{"compound": "W2N", "space_group": "P63/mmc", "system": "-0.8% biaxial strain in the (0001) plane", "method": "DFT-HSE06", "computed band gap [eV]": 0.00}
{"compound": "monoclinic Sr2Ca2Cd2As2SbP", "space_group": "Cm", "method": "LAK", "computed band gap [eV]": 1.30}
{"compound": "Zr2Co2Ag", "space_group": "Immm", "system": "+1.5% biaxial strain in the (001) plane, other dimensions held", "method": "AM05", "computed band gap [eV]": 0.00}
{"compound": "hexagonal TiS", "space_group": "P-6m2", "system": "+2.25% shear strain between [1-100] and [0001]", "method": "r²SCAN+D3(BJ)-ATM", "computed band gap [eV]": 0.00}
{"compound": "Pd2NiAl3", "space_group": "P4/mmm", "method": "HSE12s", "computed band gap [eV]": 0.00}
{"compound": "trigonal Hg3SSe2", "space_group": "P3m1", "system": "at 2 GPa", "method": "mBEEF", "computed band gap [eV]": 0.00}
{"compound": "tetragonal MnPt8", "space_group": "I4/mmm", "method": "rev-vdW-DF2", "computed band gap [eV]": 0.00}
{"compound": "trigonal HfTi2S2Se4", "space_group": "P3m1", "method": "r²SCAN+rVV10", "computed band gap [eV]": 0.00}
{"compound": "tetragonal LiSr2AuO4", "space_group": "P4/mmm", "method": "DFT-HSE06", "computed band gap [eV]": 3.04}
{"compound": "BeCdSnSiP4", "space_group": "I-4", "method": "CAM-B3LYP", "computed band gap [eV]": 4.12}
{"compound": "tetragonal MgZnO2", "space_group": "P4/nmm", "system": "+3% uniaxial strain along [100], other dimensions held", "method": "DFT-HSE06", "computed band gap [eV]": 3.68, "experimental value": "Mg0.5Zn0.5O (alloy): band gap 4.5 eV (film, metastable solid solution)"}
{"compound": "TiAs", "space_group": "P-6m2", "method": "DFT-HSE06", "computed band gap [eV]": 0.00, "experimental value": "TiAs (P63/mmc): band gap 0 eV (metallic, no gap)"}
{"compound": "rhombohedral In6WO12", "space_group": "R-3", "system": "+3% biaxial strain in the (0001) plane", "method": "DFT-HSE06", "computed band gap [eV]": 3.44}
{"compound": "In2Ga2PSbAs2", "space_group": "Pm", "method": "DFT-HSE06", "computed band gap [eV]": 0.54}
{"compound": "monoclinic Sc2AlInO6", "space_group": "P21/c", "method": "DFT-HSE06", "computed band gap [eV]": 6.00}
{"compound": "monoclinic Sr2MnCdO2Se2", "space_group": "Cm", "method": "DFT-PBEsol", "computed band gap [eV]": 0.97}
{"compound": "ZrPt2S2Te4", "space_group": "P3m1", "system": "+0.75% biaxial strain in the (0001) plane", "method": "rVV10", "computed band gap [eV]": 0.00}
{"compound": "tetragonal ZrAlGa2", "space_group": "P4/mmm", "system": "on the lattice of ZrZnGa2", "method": "BEEF-vdW", "computed band gap [eV]": 0.00}
{"compound": "Ba2SnPbO6", "space_group": "C2/m", "system": "-1% uniaxial strain along [100]", "method": "DFT-HSE06", "computed band gap [eV]": 1.47}
{"compound": "Sr2Ca2Ru4SiGe3", "space_group": "I4mm", "system": "+2.4% biaxial strain in the (001) plane, other dimensions held", "method": "DFT-HSE06", "computed band gap [eV]": 0.00}
{"compound": "monoclinic Al2Ga2SnSb2Te", "space_group": "C2", "method": "LMBJ", "computed band gap [eV]": 1.17}
{"compound": "orthorhombic Sr2CdS3", "space_group": "Immm", "method": "r²SCAN0", "computed band gap [eV]": 4.07}
{"compound": "InGa5As3Sb3", "space_group": "P3m1", "system": "+0.8% biaxial strain in the (0001) plane", "method": "DFT-HSE06", "computed band gap [eV]": 0.20}
{"compound": "Mg6IrRh2", "space_group": "P-3m1", "method": "BEEF-vdW", "computed band gap [eV]": 0.00}
{"compound": "cubic Mg2NiAu", "space_group": "Fm-3m", "system": "on the lattice of Mg2NiCu", "method": "DFT (LDA)", "computed band gap [eV]": 0.00}
{"compound": "cubic BaFeO3", "space_group": "Pm-3m", "system": "+2.4% biaxial strain in the (111) plane, other dimensions held", "method": "LAK", "computed band gap [eV]": 0.00}
{"compound": "CdHg3Zn4Te8", "space_group": "P3m1", "method": "B1WC", "computed band gap [eV]": 0.78}
{"compound": "MgCdHg4Te6", "space_group": "P3m1", "system": "+1% biaxial strain in the (0001) plane", "method": "MN15", "computed band gap [eV]": 1.13}
{"compound": "trigonal KCaBiI6", "space_group": "P312", "system": "+1.6% biaxial strain in the (0001) plane", "method": "DD-RSH-CAM", "computed band gap [eV]": 4.53}
{"compound": "HfPdAgAl", "space_group": "F-43m", "system": "at 20 GPa", "method": "DFT-r2SCAN", "computed band gap [eV]": 0.00}
{"compound": "tetragonal In2B3N5", "space_group": "I-4m2", "method": "r²SCAN0", "computed band gap [eV]": 2.79}
{"compound": "Cr3N2", "space_group": "R-3m", "method": "r²SCAN+rVV10", "computed band gap [eV]": 0.00}